Cd2HfO4 [Cmmm] was studied in r²SCAN, where its mean high-frequency relative permittivity equals 4.657 and its long-wavelength index of refraction (isotropic average) equals 2.158.
GaSbSSe3 [P1] was studied in r2SCAN+D3(BJ)-ATM, where its theoretical direct gap E_g,dir equals 1.741 eV.
When CsCdCl3 (Pm-3m) is measured, the volume is 28.12 Å³/atom (diffraction). Within r²SCAN, CsCdCl3 [P6_3/mmc] is found to have an average volume per atom of 30.7 Å³/atom.
Within PBEsol, BeCu2SnTe4 [I-4] (-2.4% [100] uniaxial strain, lateral dimensions fixed) is found to have a strain energy per atom of 3.827 meV per atom and a uniaxial stress σ (positive in tension) of -1.960 GPa.
IrSbP [P2_1/c] was studied in HSE06, where its theoretical VBM–CBM gap equals 1.52 eV.
Within r²SCAN, Cs3H2F [Immm] (biaxially strained by +0.75% in the (001) plane) is found to have a theoretical direct gap E_g,dir of 3.201 eV.
Within PBEsol, AlNbO4 [F-43m] is found to have a Voigt–Reuss–Hill shear modulus of 20.53 GPa, a Young's modulus E in the Hill approximation of 57.50 GPa, a second-order elastic constant C11 of 113.8 GPa, a second-order elastic constant C12 of 87.61 GPa and a second-order elastic constant C44 of 27.72 GPa.
Within PET-MAD-S 1.6 (machine-learned potential), Ti4C3 [C2/m] is found to have a ΔH_f of -0.90 eV per atom.
MgSnCl6 [R-3] was studied in LDA, where its electron effective mass m* equals 0.60 m_0.
Within PBEsol, Ca2TaNbO7 [Cm] is found to have a static k value of 10.4.
TiAlMoNi [Cmm2] was studied in LDA, where its density of states within about 0.4 eV of the Fermi energy equals 0.829 states/eV per atom.
Ba2Zn3Ag [R-3m] was studied in PBEsol, where its density of states within about 0.2 eV of the Fermi energy equals 0.880 states/eV per atom, its Voigt–Reuss–Hill shear modulus equals 10.20 GPa, its Young's modulus E in the Hill approximation equals 28.14 GPa, its second-order elastic constant C11 equals 47.64 GPa, its second-order elastic constant C12 equals 34.19 GPa and its second-order elastic constant C13 equals 33.34 GPa.